DFT results

CuPt-ordered GaAlAs2 (space group R3m) was studied in GW (G0W0@PBEsol), where its computed energy band gap equals 1.44 eV.

Within PBE, orthorhombic LiAgGeO3 (space group #25) (under uniaxial strain of +1% in the [001] direction) is found to have a longest Ag–neighbour distance in the first coordination sphere of 2.509 Å and an average Poisson strain of -0.179 %.

Sr2ZrTiO6 (space group P4/mmm) (at 1.5 GPa) was studied in rigid-ion Morse (force field), where its mean atomic volume equals 13.1 Å3/atom.

Within optB88-vdW+U, Ni3O4 spinel is found to have a mean atomic volume of 9.0 Å3/atom.

Within PET-OMat-S (machine-learned potential), Cd3SnS2Te2 (space group P4/mmm) is found to have a min. optical phonon freq. at Γ (imag. as negative) of -113.2 cm-1.

TaCoSi2 (space group Pmmm) was studied in r2SCAN, where its ΔHf equals -0.13 eV/atom.

moncheite (platinum ditelluride) was studied in PBE+D3(BJ), where its mean density of states in a window of roughly ±0.2 eV centred on EF equals 0.434 states/eV per atom, its isotropically averaged Drude plasma energy equals 5.024 eV, its ωp (basal plane) equals 5.215 eV, its ωp ∥ c equals 4.620 eV, its direction-averaged ρλ equals 15.27 10⁻¹⁶ Ω m² and its product of resistivity and electron mean free path in the ab plane equals 14.72 10⁻¹⁶ Ω m². In experiments on it, the plasma energy is 3.43 eV (in the basal plane, 10 K, Drude-Lorentz fit to infrared conductivity) and the plasma energy is 3.43 eV (in the basal plane, at 10 K, from infrared reflectivity, on a single crystal).

Within rigid-ion Morse (force field), trigonal MgZnO2 (space group #156) is found to have an energy difference ΔE with respect to the Fmm2 phase of -20.76 meV per atom.

Within LDA, hexagonal GaBNP (space group #187) is found to have a mean atomic volume of 15.3 Å3/atom.

orthorhombic CsCo3F10 (space group #28) was studied in PBE+U, where its a equals 7.760 Å, its lattice constant b equals 6.800 Å and its c lattice constant equals 7.138 Å.

Within r2SCAN, tetragonal FeGa3 (iron trigallide) (space group #136) (+1.2% biaxial strain parallel to (001)) (remark: doubtful) is found to have a mh* (harmonic average over directions) of 1.190 m_e.

Within PBEsol, CdMnSe2 (space group Cm) (+0.75% uniaxial strain along [001]) is found to have a largest on-site spin moment of 4.143 μ_B, a strain energy per atom of 0.174 meV per atom and a uniaxial normal stress (compression negative) of 0.306 GPa.

InCuH2O2 (space group P-4m2) was studied in LDA, where its mean density of states in a window of roughly ±0.2 eV centred on EF equals 0.118 states/eV per atom.

rhombohedral MgRh4O8 (space group #160) was studied in MACE-MPA-0 (machine-learned potential), where its min. optical phonon freq. at Γ (imag. as negative) equals 122.2 cm-1.

Within r2SCAN, TiReSe4 (space group P-6m2) is found to have a mean density of states in a window of roughly ±0.2 eV centred on EF of 0.678 states/eV per atom.

Within MACE-MPA-0 (machine-learned potential), hexagonal WRuCo6 (space group #187) is found to have a ΔHf of 0.04 eV/atom.

tetragonal Ti2TaAl3 (space group #123) was studied in SevenNet-l3i5 (machine-learned potential), where its min. optical phonon freq. at Γ (imag. as negative) equals 72.87 cm-1.

tetragonal Ti2CuAl (space group #123) was studied in EAM (force field) (remark: doubtful: it relaxed to a cell whose proportions differ from the given one's by over 8%), where its min. optical phonon freq. at Γ (imag. as negative) equals 152.6 cm-1.

Within r2SCAN, CdTe (cadmium telluride) is found to have a Poisson's ratio (Voigt–Reuss–Hill average) of 0.343, a longitudinal sound velocity vl (polycrystalline) of 3.233 km s⁻¹, a transverse wave speed cT in a polycrystalline solid of 1.579 km s⁻¹ and a Debye temperature from elastic constants of 160.9 K. When CdTe (F-43m) is measured, the Poisson's ratio is 0.41 (zincblende), the longitudinal speed of sound is 3.08 km/s, the transverse speed of sound is 1.7 km/s (zincblende, 300 K) and the Debye temperature is 163 K (zinc blende, from elastic constants).

hexagonal ZnS (zinc(II) sulfide) (space group #194) was studied in r2SCAN, where its computed energy band gap equals 0.82 eV. Experiment gives ZnS (phase not stated) a band gap of 3.7 eV (bulk).

Within PBE+D3, trigonal InGaSb2 (space group #156) (-2% biaxial strain parallel to (0001)) is found to have a strain energy per atom of 8.108 meV per atom and an average in-plane stress (σxx + σyy)/2 (tensile > 0) of -2.072 GPa.

trigonal Sn7Si5 (space group #156) (under uniaxial strain of -1.2% in the [11-20] direction) was studied in SevenNet-l3i5 (machine-learned potential), where its mean atomic volume equals 28.8 Å3/atom.

Within r2SCAN, tetragonal Pb2HfZrO6 (space group #123) (remark: doubtful: it includes the strain energy of another functional's geometry) is found to have a ΔHf of -2.79 eV/atom.

hcp Ag (space group P63/mmc) was studied in r2SCAN, where its ρ equals 10.32 g/cm3, its mean nearest-neighbour distance equals 2.903 Å, its a equals 2.909 Å, its c lattice constant equals 4.736 Å and its closest interatomic contact involving silver equals 2.903 Å. In experiments on it, a = 2.93, c = 4.79 Å (diffraction). In experiments on Ag (phase not stated), the density is 10.5 g/cm³ (293 K, cubic).

InYAl2N4 (space group P-42m) was studied in PET-OMat-S (machine-learned potential), where its min. optical phonon freq. at Γ (imag. as negative) equals 129.5 cm-1.

Within r2SCAN, orthorhombic CdHg2Zn2S5 (space group #44) (+1.5% biaxial strain parallel to (010)) is found to have an a of 4.062 Å, a lattice constant b of 20.09 Å, a c lattice constant of 5.759 Å, a ρ of 5.688 g/cm3, a mean nearest-neighbour distance of 2.425 Å and a distance from mercury to the closest atom in its first coordination shell of 2.564 Å.

Within SevenNet-0 (machine-learned potential), AlB2-type titanium diboride (-1% biaxial strain parallel to (11-20)) (remark: without LO-TO splitting) is found to have a highest phonon wavenumber at q = 0 (without LO–TO splitting) of 835 cm-1.

Within PET-OMat-S (machine-learned potential), rhombohedral PbCdSeTe (space group #160) is found to have a ΔHf of -0.42 eV/atom.

Within GFN1-xTB (tight binding), orthorhombic W2MoVS8 (space group #25) (under uniaxial strain of -2% in the [001] direction) is found to have a mean density of states in a window of roughly ±0.4 eV centred on EF of 0.425 states/eV per atom, a strain energy per atom of 3.257 meV per atom and a uniaxial normal stress (compression negative) of -3.256 GPa.

Within r2SCAN, a sheet of Ga6TeSe2S3 is found to have a computed Eg (direct) of 2.386 eV.

Within LDA, BN (space group Fmm2) (+2.4% biaxial strain in the (010) plane) (remark: without LO-TO splitting) is found to have a highest phonon wavenumber at q = 0 (without LO–TO splitting) of 1285 cm-1. Experiment gives unstrained BN (hexagonal, AA' stacking, P63/mmc) a highest zone-centre phonon of 1366 cm⁻¹ (Raman spectroscopy).

rhombohedral Ba2SrWO6 (space group #148) (under uniaxial strain of +0.5% in the [0001] direction) was studied in HSE06, where its computed Eg (direct) equals 4.454 eV.